DFT results

| crystal | space group | functional | remark | calculated bandgap energy [eV] | measured |
|---|---|---|---|---|---|
| tantalum sulfide Ta7S12 | C2/m | r²SCAN+D4 | - | 0.00 | - |
| Mg8GaSb7F40 | P1 | HSE06 | - | 5.66 | - |
| strontium neodymium copper sulfide SrNdCuS3 | Pnma | HSE06 | 4f levels left out | 2.11 | band gap 1.94 eV (powder, diffuse reflectance) |
| NH4(HF)3F | R3c | HSE06 | - | 9.83 | - |
| intermetallic Sc4Ni2Hg5 | P2/m | r2SCAN | - | 0.00 | - |
| olivine-type Lu2ZnS4 | - | DD-r²SCANH with spin-orbit coupling | - | 3.80 | band gap 3.7 eV (olivine type) |
| TbRhH3 | Cmcm | r2SCAN | 4f levels left out | 0.00 | - |
| kesterite Ag2ZnSiSe4 | - | G0W0 with spin-orbit coupling | - | 2.08 | - |
| BaGa2As2O7 | R32 | HSE06 | - | 5.42 | - |
| Ti3GeO8 | Immm | HSE06 | - | 3.13 | - |
| AgZnGaTe3 | I-42d | r2SCAN | - | 0.87 | - |
| lithium dysprosium oxide LiDyO2 | Pnma | HSE06 | 4f levels left out | 6.28 | - |
| Li2BaGeTe4 | I-42m | DD-r²SCANH with spin-orbit coupling | - | 1.27 | - |
| Be2Si2SbP3 | C2 | DD-RSH-CAM with spin-orbit coupling | - | 1.34 | - |
| calcium aluminum molybdenum oxide Ca16AlMo15O48 | P-1 | r²SCAN+U | - | 0.80 | - |
| copper zinc silicon sulfide (Cu2ZnSiS4) | Pmn2_1 | DD-r²SCANH with spin-orbit coupling | - | 2.91 | band gap 2.94 eV (orthorhombic, wurtzite-derived) |
| orthorhombic beta-lithium aluminate | - | r2SCAN | - | 5.83 | - |
| chalcopyrite BeGeAs2 | - | DD-RSH-CAM with spin-orbit coupling | - | 1.19 | - |
| barium scandium oxide Ba3Sc2O6 | I4/mmm | HSE06 | - | 3.41 | - |
| calcium nickel titanium fluoride Ca3NiTi8F40 | P1 | PBEsol | - | 1.56 | - |
| DyCr(BO3)2 | R-3 | r²SCAN+U | 4f levels left out | 3.35 | - |
| Ce2PI2 | P-3m1 | r²SCAN+D4 | - | 0.00 | - |
| intermetallic Mg2Rh3In | P-3m1 | r2SCAN | - | 0.00 | - |
| strontium thioaluminate (SrAl2S4) | Fddd | DD-RSH-CAM with spin-orbit coupling | - | 5.73 | - |